Computed values

* Sn (Imma), (100) surface, 5.8 Å film: DFT (PBE) average nearest-neighbor distance 3.026 Å, film thickness (nucleus to nucleus) 2.691 Å, shortest nearest-neighbor distance 3.026 Å
* 4H-ZnS (P63mc), (11-20) surface, 5.7 Å film: HSE06@PBE computed energy gap 3.9 eV [observed: bulk ZnS (4H, P63mc): band gap = 3.85 eV]
* NaLaO2 (I41/amd): RPBE shear modulus (VRH average) 33.71 GPa, VRH-averaged elastic modulus E 88.37 GPa, c11 135.3 GPa, c12 82.23 GPa, c13 57.68 GPa, c33 79.44 GPa
* (001) rock-salt PbSe surface (#225), 18.5 Å film: hybrid DFT (HSE06) electron affinity 3.5 eV [observed: PbSe (Fm-3m): electron affinity = 4.2 eV]
* Sc₃InAl₂Sb₆ (#99): DFT (PBE) DOS within ~0.4 eV of EF 0.436 states/eV per atom
* (101̄0) Mg₅Au surface (#155), 7.7 Å film: DFT (LDA) E_vac − EF 3.3 eV
* ScInSi₂O₇ (#5): hybrid DFT (HSE06) computed width of the largest electronic gap close to EF 5.477 eV, computed HOMO-LUMO energy gap ΔEHL 5.477 eV
* AgCuAl₄ (#67): DFT (PBEsol) DOS within ~0.4 eV of EF 0.336 states/eV per atom
* (112̄0) CuGaTe₂ surface (#166), 6.1 Å film: DFT (PBE) average nearest-neighbor distance 2.671 Å, film thickness (nucleus to nucleus) 4.367 Å, shortest nearest-neighbor distance 2.608 Å
* MnP-type NiSi (Pnma), (001) surface, 11.2 Å film: DFT (r2SCAN) computed energy gap 0.0 eV [observed: bulk NiSi (Pnma): band gap = 0 eV (metallic, no gap)]
* (112̄0) GeSi₅ surface (#156), 7.8 Å film, hydrogen-capped: PBE0@PBE electron affinity 2.9 eV
* ordered Mg₂.₅Zn₀.₅Al (#38): SevenNet-l3i5 (machine-learned potential) shear modulus (VRH average) 8.71 GPa, VRH-averaged elastic modulus E 24.53 GPa, frequency of the highest optical mode at Γ in the computed cell 246.1 1/cm, mixing enthalpy with respect to Amm2 Mg₅Al₃ and Amm2 Mg₅Zn₃ -0.687 meV atom⁻¹, νH 0.409, polycrystalline longitudinal elastic wave velocity vl 4.741 km/s
* TiSi (#225): DFT (PBE) cell volume per atom 17 Å³/atom
* (100) ordered In₀.₄Ga₀.₆P surface (#44), 4.0 Å film: WC (remark: doubtful: it includes the strain energy of another functional's geometry) surface formation energy 0.7 J/m2
* Bi₂S₃ (#166), sheet, 2 layers: PBE+D3(BJ) average nearest-neighbor distance 2.777 Å, z_max − z_min of the atomic positions 15.80 Å, average spacing between adjacent layers 9.178 Å
* ordered Hf₀.₅Ti₀.₅GeTe₄, sheet: DFT (PBE) enthalpy of formation -0.4 eV/atom
* Sc₂O₃ (#12): DFT (r2SCAN) computed width of the largest electronic gap close to EF 4.365 eV, computed HOMO-LUMO energy gap ΔEHL 4.365 eV [observed: Sc2O3 (Ia-3): band gap = 5.7 eV]
* HfTiSbP (P63mc), (11-20) surface, 7.5 Å film: DFT (PBE) computed energy gap 0.0 eV
* (112̄0) ordered InP₀.₄As₀.₂Sb₀.₄ surface (#160), 8.7 Å film: DFT (r2SCAN) electron affinity 3.9 eV
* (112̄0) ordered Sc₀.₅Ga₀.₅N surface (#156), 5.0 Å film: DFT (PBEsol) electron affinity 2.9 eV
* ordered MoS₁.₅Se₀.₅ (#12), sheet, 2 layers: DFT (LDA) E_vac − E_VBM 5.7 eV
* Ag₅CuSn₆ (#148): PET-OMAD-S (machine-learned potential) shear modulus (VRH average) 15.07 GPa, VRH-averaged elastic modulus E 42.16 GPa, c11 83.42 GPa, c12 71.53 GPa, c13 50.86 GPa, c33 114.2 GPa
* Bi₂Te₃ (#166), sheet, 2 layers: HSE06@PBE electron affinity 4.2 eV [observed: Bi2Te3 (R-3m): electron affinity = 5.2 eV]
* Ga₃Al₃Sb₅P (#8): DFT (r2SCAN) (remark: doubtful: it includes the strain energy of another functional's geometry) mixing enthalpy with respect to Cm GaAlP₂ and Cm GaAlSb₂ 41.81 meV atom⁻¹
* (110) ordered Sc₀.₅Al₀.₅N surface (#123), 8.7 Å film: hybrid DFT (HSE06) electron affinity 1.9 eV
* MnBiInTe₄ (#160), sheet, 1 layer: PBE+D3(BJ) cleavage energy Ecl 0.5 J/m2
* ordered Al₀.₇₅In₀.₂₅GaO₃ (#164): DFT (PBE) computed energy gap 2.2 eV
* SnSiGe2 (I-42d), (110) surface, 4.2 Å film, hydrogen-capped: HSE06@PBE E_vac − E_VBM 5.3 eV
* rock-salt TlBr (Fm-3m), (110) surface, 18.6 Å film: HSE06@PBE computed energy gap 2.9 eV [observed: bulk TlBr (CsCl type, Pm-3m): band gap = 2.7 eV (approximate)]
* chalcopyrite MgSiP₂: DFT (PBE) cell volume per atom 21 Å³/atom [observed: volume = 20.65 Å³/atom (diffraction)]
* ordered LaBr₂.₅Cl₀.₅ (#6): DFT (PBEsol) mean electronic dielectric constant ε∞ 4.533, isotropically averaged refractive index n(λ → ∞) 2.129
* TiTe2 (Fd-3m), (001) surface, 10.8 Å film: DFT (PBEsol) (remark: doubtful) DOS within ~0.2 eV of EF 0.359 states/eV per atom